Calculated properties

Measurements on PtBa (P63/mmc) find a volume of 30.01 Å³/atom (293 K, diffraction).
Q: What does r2SCAN+rVV10 give for PtBa (space group P6₃/mmc, #194)?
A: The cell volume per atom is 30 Å3/atom.

Task: estimate the r2SCAN+rVV10 result for ZrS2 (space group Pnma).
Answer: net spin moment 0.0 μ_B/atom

Q: What does r2SCANh give for TlCd₇P₁₆ (space group P1, #1)?
A: The calculated energy gap including spin-orbit interaction is 0.79 eV.

Q: What does r2SCAN+rVV10 give for Th₂RbP₃ (01-12) (space group P-3m1, #164)?
A: The specific surface energy is 0.8 J m-2.

Q: What does DFT (r2SCAN) give for SnCa₄Se₂S₃ (0001) (space group R-3m, #166)?
A: The valence band maximum below the vacuum level is 5.3 eV.

Task: estimate the DFT (r2SCAN) result for Si₁₂O₂₃ (space group P2, #3).
Answer: net spin moment 0.0 μ_B/atom

Q: What does DFT (r2SCAN) give for Ni₁₀O₉ (space group R-3m, #166)?
A: The cell volume per atom is 9 Å3/atom.

Task: estimate the HSEsol result for Zn₃₀OTe₂₄S₅ (space group P1, #1).
Answer: ΔHf -0.6 eV atom⁻¹

Task: estimate the DFT (r2SCAN) result for Be2In3Al2Si2N9 (space group Pna21).
Answer: ΔHf -1.0 eV atom⁻¹

Task: estimate the DFT (PBEsol) result for ZnSr₆Ba₂₃O₃₀ (space group P1, #1) (compare: mixture).
Answer: DFT energy gap at the PBEsol level 2.16 eV

Q: What does r2SCAN+U give for MnFeVSb₂P₆O₂₄ (space group P1, #1)?
A: The ΔHf is -2.2 eV atom⁻¹.

Q: What does DFT (r2SCAN) give for BeCu (space group Pm-3m, #221)?
A: The net spin moment is 0.0 μ_B/atom.

Task: estimate the r2SCAN+rVV10 result for In₂CaTe₂Se₂ (0001) (space group R-3m, #166).
Answer: valence band maximum below the vacuum level 5.4 eV

Task: estimate the DFT (r2SCAN) result for TaHfSrKN₄ (space group P2/m, #10).
Answer: ΔHf -1.3 eV atom⁻¹

Task: estimate the DFT (PBEsol) result for Ta₁₅C₁₃ (130) (space group Immm, #71).
Answer: E_vac − EF 3.7 eV

Task: estimate the DFT (r2SCAN) result for SnSr₃Se₄ (space group I-43m, #217).
Answer: volumetric mass density 4.79 g/cm3, decomposition energy ΔEd (compound minus competing phases) 35 meV per atom and cohesive energy of the solid 4.20 eV atom⁻¹

Task: estimate the DFT (r2SCAN) result for ZnTi₂O (10-11) (space group P6₃/mmc, #194).
Answer: E_vac − EF 3.8 eV

Task: estimate the DFT (r2SCAN) result for Heusler TiFe₂Si (111) (no spin) (remark: may be polar).
Answer: specific surface energy 3.5 J m-2

Task: estimate the DFT (r2SCAN) result for AuBaSb (space group P6₃/mmc, #194).
Answer: volumetric mass density 8.06 g/cm3, decomposition energy ΔEd (compound minus competing phases) -127 meV per atom, cohesive energy of the solid 3.75 eV atom⁻¹ and electronic density of states at the Fermi level N(EF) 0.03 per eV per atom

Task: estimate the DFT (r2SCAN) result for Hf₈C₃N₂ (space group C2/m, #12).
Answer: ΔHf -1.2 eV atom⁻¹

Task: estimate the r2SCAN+U result for Cs₃TiMo₂S₆O₂₄ (space group P-1, #2).
Answer: cell volume per atom 16 Å3/atom

Q: What does DFT (r2SCAN) give for CuMgBeAlS4 (space group Pc)?
A: The ΔHf is -1.2 eV atom⁻¹.

Q: What does a fit to the RPA's screening (on r2SCAN's bands) give for Tm₃DyO₆ (space group R3, #146)?
A: The inverse screening length is 1.41 Å⁻¹.

Q: What does DFT (r2SCAN) give for Sn₈Ni₇Mg₉ (space group F-43m, #216)?
A: The ΔHf is -0.2 eV atom⁻¹.

Task: estimate the a fit to the RPA's screening (on r2SCAN's bands) result for spinel Sc₂CdSe₄.
Answer: inverse screening length 1.22 Å⁻¹

Task: estimate the hybrid DFT (HSE06) result for Hg2SiO4 (space group Fddd).
Answer: calculated min. direct gap 2.99 eV

Q: What does DFT (r2SCAN) give for Nb₃₇Hf₁₂Ge₂₃ (space group Pm, #6)?
A: The B0 is 172 GPa.

Q: What does DFT (r2SCAN) give for ZnPt₂ (113) (space group P2/m, #10)?
A: The specific surface energy is 1.5 J m-2.

Task: estimate the DFT (r2SCAN) result for Pt₂MgLi (211) (space group Fm-3m, #225).
Answer: specific surface energy 1.6 J m-2

Task: estimate the DFT (r2SCAN) result for Zr₆MgO₁₂ (space group R-3, #148).
Answer: largest local moment 0.12 μB, magnetic polarization J 0.10 T, absolute DOS spin polarization at EF 59 % and energy advantage of parallel spin alignment over the best alternative arrangement 7 meV per magnetic atom

As measured, Cu3AsS4 (Pmn21) has a volume of 18.27 Å³/atom (diffraction).
Task: estimate the DFT (r2SCAN) result for Cu₃AsS₄ (space group Pmn2₁, #31).
Answer: cell volume per atom 18 Å3/atom

Task: estimate the DFT (PBEsol) result for Ta₃YC₄ (space group R-3m, #166).
Answer: ΔHf -0.6 eV atom⁻¹